Calculated properties

Formula  Symmetry  Theory  Formation energy [eV per atom]  measured
La2Zr2O7  Fd-3m  LAK  -3.83  formation enthalpy -4102 kJ/mol (powder, 298 K, high-temperature oxide melt drop solution calorimetry)
half-Heusler titanium nickel tin  -  BEEF-vdW  -0.47  -
beryllium hexaaluminate (BeAl6O10)  P2_1/c  vdW-DF3-opt2  -3.22  BeAl6O10 (phase not stated): formation enthalpy -1342.6 kcal/mol (298 K)
Ruddlesden-Popper Ba2ZrS4  -  HSE06+D3  -2.22  -